With DFT-r2SCAN, we obtain for the (010) surface of MnPdTe4 (space group C2/m) (4.0 Å film) a largest atomic spin magnetic moment of 4.400 μ_B.
With HSEsol, we obtain for double perovskite WNiCa2O6 a largest atomic spin magnetic moment of 1.747 μ_B. Measurements on WNiCa2O6 (P21/c) find an ordered moment of 1.94 μB (for Ni, at 10 K, by neutron diffraction, on a powder).
Calculations on a WCuO4(001) slab (space group P21/c) (10.5 Å film) with N12 (remark: not the ground state) yield a largest atomic spin magnetic moment of 0.568 μ_B.
Calculations on RuZrBa2O6 (space group Fm-3m) with DFT-HSE06 yield a largest atomic spin magnetic moment of 1.550 μ_B.